{"compound": "Hf₂AuC", "space_group": "R3m", "method": "r²SCAN", "density [g cm⁻³]": 14.36, "mean NN distance [angstrom]": 2.438, "unit cell dimension a [angstrom]": 3.274, "cell length c [angstrom]": 21.15, "⟨d_NN⟩ (Hf site, 3-fold coordination) [angstrom]": 2.279}
{"compound": "CsAuHgTe₂", "space_group": "Cmme", "method": "SevenNet-0 (machine-learned potential)", "volume per atom [Å³/atom]": 40.5}
{"compound": "TiAs₂O₆F₂", "space_group": "P3̄", "method": "r2SCAN+D3(BJ)", "volume per atom [Å³/atom]": 13.9}
{"compound": "ZnMoO4", "space_group": "P2/c", "system": "-3% biaxial strain in the (100) plane", "method": "HSE", "softest optical mode frequency at q = 0 (negative if unstable) [cm⁻¹]": 95.09}
{"compound": "Ti₃Ir₂Pt", "space_group": "P4/mmm", "system": "(001) plane strained biaxially by +2.4%", "method": "r²SCAN", "remark": "without LO-TO splitting", "ω_max(Γ) [cm⁻¹]": 305}
{"compound": "FeCo₂Sn₄", "space_group": "I4/mmm", "method": "optB88-vdW", "formation energy from the elements [eV per atom]": 0.19}
{"compound": "Ti₃TaRu₄", "space_group": "P4/mmm", "method": "optB88-vdW", "DOS within ~0.2 eV of E_F [states/eV per atom]": 0.501}
{"compound": "MgPb2SnTe4", "space_group": "P2/m", "method": "GGA-PBEsol", "volume per atom [Å³/atom]": 31.0}
{"compound": "Ga2TeS5", "space_group": "P1", "method": "GGA-PBEsol", "remark": "doubtful: two programs disagree under PBEsol", "volume per atom [Å³/atom]": 25.5}
{"compound": "NaLiMg₂I₆", "space_group": "Cm", "method": "GGA-PBEsol", "bulk elastic modulus [GPa]": 14}
{"compound": "Mg₂Ga", "space_group": "P6̄2m", "method": "HSE", "remark": "doubtful: it includes the strain energy of another functional's geometry", "formation energy from the elements [eV per atom]": -0.15, "expt.": "Mg2Ga (P-62c): formation enthalpy = -27.2 kJ/mol (derived from measured fusion and liquid mixing enthalpies, fusion and mixing calorimetry)"}
{"compound": "CuGa₃Bi₂Te₂", "space_group": "P4̄m2", "method": "r²SCAN", "volume per atom [Å³/atom]": 29.7}
{"compound": "SrInSn", "space_group": "P6₃mc", "system": "at the lattice parameters of SrHgSn", "method": "PET-OMat-S (machine-learned potential)", "softest optical mode frequency at q = 0 (negative if unstable) [cm⁻¹]": 37.83}
{"compound": "Rh4As4SO3", "space_group": "Cm", "method": "HSE", "calculated band gap E_g [eV]": 1.21}
{"compound": "FeWB₄", "space_group": "Immm", "method": "GGA-PBEsol", "density [g cm⁻³]": 9.559, "mean NN distance [angstrom]": 1.932, "unit cell dimension a [angstrom]": 2.978, "cell parameter along the b axis [angstrom]": 5.301, "cell length c [angstrom]": 6.227, "⟨d_NN⟩ (Fe site, 12-fold coordination) [angstrom]": 2.331}
{"compound": "WNi₂Cu", "space_group": "P4/mmm", "method": "HSE12+SOC", "DOS within ~0.2 eV of E_F [states/eV per atom]": 0.309, "average band velocity magnitude at E_F [10⁵ m/s]": 6.920}
{"compound": "Be₄Se₃S", "space_group": "I4mm", "method": "rVV10", "calculated band gap E_g [eV]": 2.78}
{"compound": "Cd₄Zn₄S₇Se", "space_group": "P3m1", "method": "PET-OMAD-S (machine-learned potential)", "softest optical mode frequency at q = 0 (negative if unstable) [cm⁻¹]": 19.51}
{"compound": "sodium tetrahydroaluminate", "space_group": "Cmcm", "method": "PET-MAD-S 1.6+D3(BJ) (machine-learned potential)", "volume per atom [Å³/atom]": 12.6, "expt.": "NaAlH4 (I41/a): volume = 11.92 Å³/atom (diffraction)"}
{"compound": "L12 HfPt₃", "system": "(001) plane strained biaxially by -2.25%", "method": "DFT-LDA", "softest optical mode frequency at q = 0 (negative if unstable) [cm⁻¹]": 110.8}
{"compound": "Cd₂Si₂P₃As", "space_group": "C2", "method": "PET-OMAD-S (machine-learned potential)", "volume per atom [Å³/atom]": 21.6}
{"compound": "GeSi₂N₄", "space_group": "Fd3̄m", "method": "GFN1-xTB (tight binding)", "volume per atom [Å³/atom]": 9.5}
{"compound": "La₃ScO", "space_group": "Pm3̄m", "method": "r2SCAN+SOC", "DOS within ~0.2 eV of E_F [states/eV per atom]": 0.909}
{"compound": "Rb₂H₂S", "space_group": "C2/c", "method": "PET-MAD-S 1.6 (machine-learned potential)", "formation energy from the elements [eV per atom]": -0.73}